Formula  Space group  Case  Functional  Remark  Result  measured
Al4P2BiAs  I-4, tetragonal  -  DFT (PBEsol)  doubtful  relative permittivity ε_r (electronic contribution, averaged over directions) 10.72; polarization-averaged long-wavelength refractive index 3.274  -
Al2PAs  P3m1  neutral As vacancy (site 4 of 4), 64-atom cell  r2SCAN meta-GGA  -  highest spin magnetic moment among all atomic sites 0.092 Bohr magnetons  -
Y2FeIrGa4  Amm2  (110) surface, 8.9 Å film  DFT (PBEsol)  not the ground state  electronic DOS in a window of about ±0.2 eV centered on the Fermi energy 0.775 states/eV per atom; degree of spin polarisation around E_F -25.54 %; highest spin magnetic moment among all atomic sites 2.182 Bohr magnetons  -
Fe2Pd3Au  P4/mmm, tetragonal  (110) surface, 5.8-Å-thick slab  DFT-LDA  -  work function Φ 4.99 eV  -
Sc2Zn2O5  P-3m1, trigonal  -  optPBE-vdW  doubtful  directionally averaged hole effective mass (harmonic mean) 1.339 m_0  -
Si2Te2I  P-1, triclinic  -  rVV10  -  conduction-band effective mass 0.58 m_0  -
MgCdO2  Pmmn, orthorhombic  -  DFT (PBEsol)  without LO-TO splitting  highest optical phonon frequency at Γ 497 1/cm  -
Mg2SnSiP4  I-4  -  r²SCAN+rVV10  -  ΔH_f -0.46 eV atom⁻¹  -
VNICl3  -  S_{Cl} defect (site 3 of 3) in a sheet, with 8.33% sulfur  DFT-LDA  doubtful  ionisation energy 6.37 eV  -
RbCeSe2  R-3m  (11-20) surface, 4.3 Å film  r2SCAN meta-GGA  doubtful: the cell isn't fully relaxed  conduction band minimum below the vacuum level 2.57 eV  -
BaMgSnAs2  Cmc2_1, orthorhombic  (100) surface, 9.1-Å-thick slab  HSE06 hybrid DFT  -  calculated bandgap 0.79 eV  -
BaCu2Ge  C2/m, monoclinic  -  DFT (PBEsol)  -  B_0 59 GPa  -
Sr2IrNi  R3m  neutral Sr interstitial, 28-atom cell, from the pure elements  DFT (PBEsol)  -  defect formation enthalpy ΔH_f 1.76 eV  -
TmSb  Fm-3m, cubic  -  HSEsol  -  magnetic moment per atom 0.75 μB/atom  -
SnV2S6  C2/m, monoclinic  -  r²SCAN+D3(BJ)  -  mean V–neighbor distance (6 nearest neighbors) 2.387 Å  -
AgGaO2  Pna21  S substituting for O (3-fold site), 1 in 16  HSE06 hybrid DFT  -  calculated maximum gap around the Fermi energy 1.411 eV; calculated HOMO-LUMO gap 1.411 eV  undoped AgGaO2 (Pna21): band gap 2.19 eV (powder)